{"formula": "As7Ga8P", "sg": "P3m1, No. 156", "case": "-2.4% biaxial strain in the (0001) plane, other dimensions held", "xc": "GFN1-xTB (tight binding)", "lowest zone-center optical phonon frequency (negative if imaginary) [1/cm]": 25.00}
{"formula": "GaO3Sc", "sg": "R32, No. 155", "case": "at 8 GPa", "xc": "MACE-MPA-0 (machine-learned potential)", "cell volume per atom [A^3/atom]": 10.5}
{"formula": "Br4GaLi", "case": "two-dimensional crystal", "xc": "GGA-PBEsol", "electron affinity χ [eV]": 4.95}
{"formula": "TaP2", "sg": "C2/m", "xc": "GGA-PBE", "cell volume per atom [A^3/atom]": 16.0}
{"formula": "AgCsO", "sg": "I4/mmm, No. 139", "case": "started as I4/mmm", "xc": "revPBE", "remark": "doubtful: it includes the strain energy of another functional's geometry", "ΔH_f [eV atom⁻¹]": -0.67}
{"formula": "CuMgO2", "sg": "P-6m2, No. 187", "xc": "PET-OMat-S (machine-learned potential)", "remark": "without LO-TO splitting", "top zone-centre optical mode [1/cm]": 546}
{"formula": "W", "sg": "Im-3m, No. 229", "experiment": "longitudinal speed of sound = 5220 m/s, or 5.22 km/s (298 K, annealed), transverse speed of sound = 2.883 km/s (298 K, quasi-isotropic), Debye temperature = 315 K (average value)", "xc": "PET-OMat-S (machine-learned potential)", "longitudinal acoustic velocity (polycrystalline average) [km/s]": 5.057, "transverse acoustic velocity v_T in polycrystalline form [km/s]": 2.743, "Θ_D (elastic) [K]": 360.3}
{"formula": "C2NbTa", "sg": "P-6, No. 174", "xc": "WC", "ΔH_f [eV atom⁻¹]": -0.12}
{"formula": "LiGa2", "sg": "P6/mmm", "xc": "PET-MAD-S 1.6 (machine-learned potential)", "lowest zone-center optical phonon frequency (negative if imaginary) [1/cm]": 79.30}
{"formula": "HfI8Ti", "sg": "C2, No. 5", "xc": "GGA-PBE", "hole effective mass m_h* harmonically averaged over directions [mₑ]": 0.633}
{"formula": "Nb4SiV", "sg": "P4/mcc, No. 124", "xc": "GGA-PBEsol", "ΔH_f [eV atom⁻¹]": -0.14}
{"formula": "β-Ge2Mo", "case": "-1% biaxial strain in the (001) plane", "xc": "PET-OMat-S (machine-learned potential)", "remark": "without LO-TO splitting", "top zone-centre optical mode [1/cm]": 242}
{"formula": "rock-salt NY", "sg": "Fm-3m, No. 225", "experiment": "volume = 14.65 Å³/atom (diffraction)", "xc": "SevenNet-l3i5 (machine-learned potential)", "cell volume per atom [A^3/atom]": 14.9}
{"formula": "tetragonal MgO6Sr2W", "xc": "TPSS", "remark": "doubtful: it includes the strain energy of another functional's geometry", "energy relative to the P4/mbm phase [meV per atom]": -180.9}
{"formula": "PdPt2", "sg": "P-3m1, No. 164", "xc": "GGA-PBE", "lowest zone-center optical phonon frequency (negative if imaginary) [1/cm]": 66.55}
{"formula": "MnFe2Ni9", "sg": "P-3m1", "case": "-1.5% biaxial strain in the (0001) plane", "xc": "MEAM (force field)", "cell volume per atom [A^3/atom]": 11.0}
{"formula": "GaInS2", "sg": "P63mc, No. 186", "xc": "PBE+D3(BJ)", "remark": "without LO-TO splitting", "top zone-centre optical mode [1/cm]": 323}
{"formula": "O4TiV", "sg": "Pc, No. 7", "xc": "PET-OMat-S (machine-learned potential)", "remark": "without LO-TO splitting", "top zone-centre optical mode [1/cm]": 755}
{"formula": "In3Te4", "sg": "R-3m, No. 166", "case": "+0.8% biaxial strain in the (0001) plane", "xc": "r2SCAN+rVV10", "mean density of states in a window of roughly ±0.2 eV centred on E_F [states/eV per atom]": 0.209}
{"formula": "MoNbS2Se2", "sg": "P-6m2, No. 187", "case": "+1.5% biaxial strain in the (0001) plane", "xc": "GFN1-xTB (tight binding)", "cell volume per atom [A^3/atom]": 18.1}
{"formula": "fluorite-type NiSi2", "experiment": "volume = 13.17 Å³/atom (diffraction)", "xc": "optB88-vdW", "cell volume per atom [A^3/atom]": 13.6}
{"formula": "InO6Pb2V", "sg": "Pmm2, No. 25", "case": "+1% biaxial strain in the (001) plane", "xc": "rev-vdW-DF2", "ΔE vs. the undeformed cell [meV per atom]": 1.260, "mean biaxial stress (tension positive) [GPa]": 1.435}
{"formula": "HfSe6SnZr", "case": "two-dimensional crystal, +4.5% biaxial strain in its plane", "xc": "GGA-PBE", "electron affinity χ [eV]": 5.41}
{"formula": "Br3Si", "sg": "C2/m, No. 12", "xc": "r2SCAN+D3(BJ)", "remark": "without LO-TO splitting", "top zone-centre optical mode [1/cm]": 554}